Computed values

## LaEuO2S (P3m1)
r2SCAN results
volume: 18.7 Å³/atom

## LaBe2C2 (P4/mbm)
r2SCAN results
volume: 13.1 Å³/atom

## zinc-blende GaAs (F-43m)
r²SCAN+rVV10 results
volume: 22.5 Å³/atom
lab value: volume = 22.59 Å³/atom (diffraction)

## Fe2P-type Pt2Ge, no spin
PBE results
volume: 15.8 Å³/atom

## Cs2AgTaS4 (P-1)
r²SCAN+rVV10 results
volume: 30.1 Å³/atom
lab value: Cs2AgTaS4 (Fddd): volume = 32.40 Å³/atom (diffraction)

## TeI6 (P-1)
r²SCAN+rVV10 results
volume: 46.0 Å³/atom

## NaFe4S4 (Cmmm)
r²SCAN+rVV10 results
volume: 19.5 Å³/atom

## TlY2CuO4 (R-3m)
r2SCAN results
volume: 16.2 Å³/atom

## Pa2Rh6B (Fm-3m)
r2SCAN results
volume: 15.3 Å³/atom

## Sr3Cu2O4 (Amm2)
r2SCAN results
volume: 18.1 Å³/atom

## Zr2MoO6 (P-1)
r²SCAN+rVV10 results
volume: 12.1 Å³/atom

## Ru2B9N9 (R3m)
r2SCAN results
volume: 6.8 Å³/atom

## Na2MnAlH6 (Fm-3m)
r2SCAN results
volume: 10.0 Å³/atom

## Rb2LiLuCl6 (Fm-3m)
PBE results
volume: 28.0 Å³/atom

## Li5CoCl8 (Immm)
r²SCAN+U results
volume: 19.0 Å³/atom

## LuAlF6 (Fm-3m)
HSE06 results
volume: 15.3 Å³/atom

## PtI4 (I41/a)
r²SCAN+rVV10 results
volume: 35.8 Å³/atom
lab value: PtI4 (Pbca): volume = 34.80 Å³/atom (diffraction)

## Tl2AuSbSe3 (P213)
r²SCAN+rVV10 results
volume: 29.7 Å³/atom

## LaRe4B4 (P42/n)
r2SCAN results
volume: 13.2 Å³/atom

## perovskite KVF3 (Pm-3m)
r²SCAN+U results
volume: 14.2 Å³/atom
lab value: volume = 14.10 Å³/atom (diffraction)

## hexagonal CsNiF3 (P63/mmc)
r²SCAN+rVV10 results
volume: 16.9 Å³/atom
lab value: volume = 17.60 Å³/atom (diffraction)

## MgMnSi2O6 (C2)
r²SCAN+U results
volume: 10.7 Å³/atom

## LaGe3 (R-3m)
r2SCAN results
volume: 22.0 Å³/atom

## LiVTe2 (P-3m1)
r2SCAN results
volume: 23.4 Å³/atom

## CsRbO (R-3m)
rev-vdW-DF2 results
volume: 30.8 Å³/atom

## Lu2Ni12P7 (P-6)
r2SCAN results
volume: 12.0 Å³/atom

## Al3O2 (R-3m), no spin
r2SCAN results
volume: 12.0 Å³/atom

## Tl2PbGeSe4 (I-42m)
r2SCAN results
volume: 29.4 Å³/atom

## Rh8Cd5Sn3 (Pm-3m)
r2SCAN results
volume: 16.3 Å³/atom

## Na5Re3O12 (R-3)
r2SCAN results
volume: 11.6 Å³/atom

## Fe2Rh3O8 (C2/m)
r²SCAN+U results
volume: 11.7 Å³/atom

## MnB2O4 (Ama2)
r²SCAN+U results
volume: 8.4 Å³/atom